tetragonal NaGaTe₂ (space group P4̄m2, No. 115), under biaxial strain of +0.5% in the (001) plane | PBE0 | theoretical band gap Eg: 1.78 eV
tetragonal CaTaN₂ (space group I4₁/amd, No. 141) | r2SCAN | theoretical band gap Eg: 0.00 eV
tetragonal Ba₂CuInO₃S (space group P4/nmm, No. 129) | vdW-DF | theoretical band gap Eg: 0.19 eV
tetragonal MnPt₄Fe₅ (space group P4/m, No. 83) | PBEsol+SOC | theoretical band gap Eg: 0.00 eV
tetragonal Mn₃Co₄Ga (space group I4₁/amd, No. 141) | PBEsol | theoretical band gap Eg: 0.00 eV
monoclinic Ba₂GeSe₄ (space group P2₁/m, No. 11) | LC-ωPBE | theoretical band gap Eg: 7.23 eV
cubic tin dioxide (space group Fd3̄m, No. 227) | PBEsol | theoretical band gap Eg: 1.94 eV; vs experimental value: SnO2 (P42/mnm): band gap 3.47 eV (298 K)
SiSe (space group P63mc) | HSE06 | theoretical band gap Eg: 0.45 eV
post-perovskite magnesium metagermanate (space group Cmcm, No. 63), +1% biaxial strain parallel to (001), zero out-of-plane strain | TASK | theoretical band gap Eg: 4.49 eV; vs experimental value: unstrained MgGeO3 (Pbca): optical gap 5.68 eV (polycrystal, 295 K, diffuse reflectance)
monoclinic C₂₈H₂₂O₂S₄ (space group P2₁/c, No. 14), at p = 1 GPa | r²SCAN+D3(BJ) | theoretical band gap Eg: 1.15 eV
tetradymite-type Bi₂Se₂Te | HSE06+D3 | theoretical band gap Eg: 1.36 eV; vs experimental value: Bi2Se2Te (alloy, R-3m): band gap 0.25 eV (ARPES at 10-80 K)
orthorhombic Nb₂Cr₂CN₂ (space group Imm2, No. 44) | HISS | theoretical band gap Eg: 0.00 eV
cubic LiGaC₄N₄ (space group P4̄3m, No. 215) | DD-RSH-CAM | theoretical band gap Eg: 10.95 eV
monoclinic Ga₃Al₅PAs₇ (space group Pm, No. 6), -0.8% uniaxial strain parallel to [001] | r2SCAN | theoretical band gap Eg: 1.48 eV
tetragonal MgZr₄In₅ (space group P4/mmm, No. 123) | HSEsol | theoretical band gap Eg: 0.00 eV
hexagonal Pd₆In₂SnSb (space group P6̄m2, No. 187), using the Ni₆In₂SnSb cell parameters | BLYP | theoretical band gap Eg: 0.00 eV
gamma-gallium selenide (space group R3m, No. 160), +1.5% uniaxial strain parallel to [112̄0] | TASK | theoretical band gap Eg: 2.12 eV; vs experimental value: unstrained GaSe (R3m): band gap 2.01 eV (295 K, photoluminescence peak)
orthorhombic fluorine (space group Cmce, No. 64) | HSE06+D3 | theoretical band gap Eg: 6.55 eV
cubic K₂LaRuO₆ (space group Fm3̄m, No. 225) | PBEsol+DMFT | theoretical band gap Eg: 0.00 eV
monoclinic CH₄N₂Te (space group P2₁/c, No. 14) | HSE06+D3 | theoretical band gap Eg: 4.14 eV
tetragonal Sc₁₂AlSn₃ (space group P4/mmm, No. 123) | BEEF-vdW | theoretical band gap Eg: 0.00 eV
paraelectric barium aluminate, under biaxial strain of -2.4% in the (0001) plane | HSE06 | theoretical band gap Eg: 5.81 eV; vs experimental value: unstrained BaAl2O4 (P63): band gap 5.8 eV (approximate)
CH3GeNO (space group Pnma) | DD-r²SCANH | theoretical band gap Eg: 8.82 eV
tetragonal Zn₃S₂Se (space group P4̄m2, No. 115) | TASK | theoretical band gap Eg: 3.31 eV
tetragonal Cs₂CrClBr₅ (space group I4mm, No. 107), +2.4% biaxial strain parallel to (001), zero out-of-plane strain | HSE06 | theoretical band gap Eg: 0.00 eV
L21 TiFe₂Ga | MS1 (remark: doubtful) | theoretical band gap Eg: 0.00 eV
trigonal Co₃Pt₄Cu₅ (space group P3m1, No. 156) | PBEsol+DMFT | theoretical band gap Eg: 0.00 eV
Fe7AlN2 (space group P4/mmm), on the lattice of Fe7InN2 | HSE06 | theoretical band gap Eg: 0.00 eV
cubic MoZn₆ (space group Fm3̄m, No. 225) | r2SCAN | theoretical band gap Eg: 0.00 eV
tetragonal Cs₂VCl₅Br (space group I4mm, No. 107) | HSE06 | theoretical band gap Eg: 0.00 eV
cubic Cu₃Ga (space group Pm3̄m, No. 221) | AM05 | theoretical band gap Eg: 0.00 eV
Co2Ga2Se5 (space group P-3m1), on the lattice of Mn2Ga2Se5 | BEEF-vdW | theoretical band gap Eg: 0.00 eV